DFT results

| Compound | Space group | System | experiment | Method | Remark | Result |
|---|---|---|---|---|---|---|
| rock-salt AgCl | Fm-3m | - | volume 21.33 Å³/atom (diffraction) | revPBE | - | cell volume per atom 23.4 Å3/atom |
| tetragonal BeO4Te | I-4 | - | - | LDA | - | enthalpy of formation -1.65 eV atom⁻¹ |
| rhombohedral AlGaO3 | R3c | - | AlGaO3 (alloy, R-3c): band gap 6.45 eV (film, XPS energy-loss onset) | PBE+D3(BJ) | - | calculated energy band gap 3.97 eV |
| trigonal Cu2O4SnZn | P-3m1 | -1.6% (0001) biaxial strain | - | PBEsol | - | cell volume per atom 12.8 Å3/atom |
| beta-GaS | P63/mmc | -1.5% biaxial strain in the (0001) plane | unstrained GaS (P63/mmc): smallest direct gap 2.8 eV (298 K, approximate one-photon absorption edge) | GW (G0W0 from PBE) | - | calculated min. direct gap 3.167 eV |
| monoclinic ordered HfGe0.5Si0.5O4 | C2 | - | - | HSE06@PBE | - | calculated min. direct gap 6.274 eV |
| orthorhombic Ag3Cd | Pnnm | -1% (100) biaxial strain | - | PBEsol | - | longest Ag–neighbour distance in the first coordination sphere 2.913 angstrom; (100) out-of-plane strain 1.073 % |
| monoclinic ordered PtNi3Ge0.5Si1.5 | Pm | - | - | PBEsol | - | lattice parameter along the a axis 5.319 angstrom; lattice constant b 3.738 angstrom; unit-cell parameter c 7.181 angstrom; mass density 10.46 g/cc; average distance from each atom to its closest neighbor 2.316 angstrom; conventional unit-cell parameter β 90.42 deg |
| trigonal Al2Ni | P-3m1 | - | - | PBEsol | - | cell volume per atom 13.5 Å3/atom |
| monoclinic ordered Mg0.25Cd0.5Zn0.25S | Pm | - | - | r2SCAN+D4 | - | calculated min. direct gap 2.253 eV |
| monoclinic BiNaO3 | C2/m | - | BiNaO3 (R-3): band gap 2.53 eV | r2SCAN | - | calculated energy band gap 1.62 eV |
| monoclinic LaLi6P4Y | P2/m | - | - | AM05 | doubtful: it includes the strain energy of another functional's geometry | enthalpy of formation -1.00 eV atom⁻¹ |
| trigonal C2Cs2Pd | P-3m1 | pressure: 1 GPa | C2Cs2Pd (P-3m1) at ambient pressure: volume 29.02 Å³/atom (diffraction) | PBE | - | cell volume per atom 29.0 Å3/atom |
| cubic Br4Ge | P-43m | - | Br4Ge (P21/c): volume 34.68 Å³/atom (93 K, diffraction) | rev-vdW-DF2 | - | cell volume per atom 35.1 Å3/atom |
| tetragonal O3PbTi | P4mm | - | - | HSE06 | - | calculated energy band gap 3.22 eV |
| MnCo | R-3m | +2% uniaxial strain along [11-20], other dimensions held | - | PBE | - | average distance from each atom to its closest neighbor 2.464 angstrom; shortest Co–neighbor distance in the first coordination shell 2.464 angstrom; longest Co–neighbour distance in the first coordination sphere 2.501 angstrom |
| ordered Hf0.5Zr0.5Se2 | - | 2D form, uniaxially strained by +1.5% along a shortest lattice vector | - | PBEsol | - | hole effective mass (harmonic mean over directions) 0.159 mₑ; elastic strain energy 1.775 meV per atom; uniaxial membrane stress (negative in compression) 1.002 N/m |
| monoclinic Mo3ReS4Te4 | Pm | +0.8% (001) biaxial strain | - | r2SCAN+D3(BJ) | - | lattice parameter along the a axis 5.997 angstrom; lattice constant b 3.313 angstrom; unit-cell parameter c 13.00 angstrom; mass density 7.164 g/cc; average distance from each atom to its closest neighbor 2.523 angstrom; shortest Re–neighbor distance in the first coordination shell 2.430 angstrom |
| 3C-SiC | F-43m | +1.2% shear strain between [001] and [110] | unstrained SiC (3C, F-43m): hole mass 0.45 m_e | PBE | - | hole effective mass (harmonic mean over directions) 0.487 mₑ; elastic strain energy 1.180 meV per atom; shearing stress (τ) 2.852 GPa |
| Ti4Ir7Co | C2/m | at 2.5 GPa | - | PBEsol | - | density of electronic states g(E) within roughly 0.4 eV on either side of the Fermi level 1.218 states/eV per atom |
| tetragonal HfO6PbSnSr | P4/mmm | - | - | PBEsol | - | mass density 8.376 g/cc; average distance from each atom to its closest neighbor 2.205 angstrom; lattice parameter along the a axis 4.092 angstrom; unit-cell parameter c 16.29 angstrom; mean distance between the hafnium site and the 6 closest atoms 2.047 angstrom |
| orthorhombic MnNiTe4Zn2 | Pmm2 | +1% (001) biaxial strain | - | PBE | doubtful: the k-mesh, or the interpolation on it, may be too coarse | total magnetic moment per atom 0.41 Bohr magnetons per atom |
| trigonal Ca2Sb2Te5 | P-3m1 | - | - | rev-vdW-DF2 | - | calculated min. direct gap 0.394 eV |
| trigonal AlGaInN3 | P3m1 | -0.75% (0001) biaxial strain | - | MACE-MPA-0 (machine-learned potential) | - | cell volume per atom 12.4 Å3/atom |